First-principles data

CdSnAsSb (space group Cc) by SevenNet-0 (machine-learned potential) -> bulk modulus B0 39 GPa
NbW2Mo3 (space group Amm2) by PBEsol -> volume per atom 15.8 Å³ per atom
Ga4AlN2As3 (space group R3m), (0001) in-plane biaxial strain of -0.5% by PET-OMat-S (machine-learned potential) -> energy difference ΔE with respect to the unstrained lattice 0.453 meV/atom, average in-plane stress (σxx + σyy)/2 (tensile > 0) -0.790 GPa
Ir3Ni (space group P-6m2) by r2SCAN -> volume per atom 13.5 Å³ per atom
SiC (space group Imm2), P = 16 GPa by SCAN0 -> volume per atom 10.3 Å³ per atom [lab value: SiC (R3m) at ambient pressure: volume = 10.34 Å³/atom (diffraction)]
LiGaSbH (space group P3m1) by vdW-DF2 -> reciprocal of the direction-averaged inverse hole effective mass 0.104 m_e
NaLaVO4 (space group P4/nmm), uniaxial [001] strain of -0.75% by SevenNet-0 (machine-learned potential) (remark: not the ground state) -> energy difference ΔE with respect to the unstrained lattice 0.156 meV/atom, uniaxial normal stress (compression negative) -0.490 GPa
Fr2Rb4IBr5 (space group C2/m) by r2SCAN -> static εr 5.1
PtPdAgZn (space group Pmmm) by HSEsol -> volume per atom 14.8 Å³ per atom
Hg3Zn3Se4Te2 (space group Cm) by PET-OMat-S+D3(BJ) (machine-learned potential) -> ΔHf -0.31 eV atom⁻¹
Zr2NbB6 (space group P6/mmm) by HSE06 (remark: doubtful: it includes the strain energy of another functional's geometry) -> ΔHf -1.01 eV atom⁻¹
Pd5ZnAs (space group P4/mmm), in the unit cell of Pd5ZnP by PBEsol -> computed electronic band gap 0.00 eV
Ba2SrIn (space group P4/mmm) by rev-vdW-DF2 -> bulk modulus B0 14 GPa
Ge3Si5 (space group R3m), uniaxial [0001] strain of +0.8% by PET-OMAD-S (machine-learned potential) -> volume per atom 21.0 Å³ per atom
Ba2Rh2Zn (space group R-3m), (0001) in-plane biaxial strain of -0.8% by HSE06 -> computed electronic band gap 0.00 eV
BaTaNbO6 (space group Cm) by HSE06 -> computed electronic band gap 5.17 eV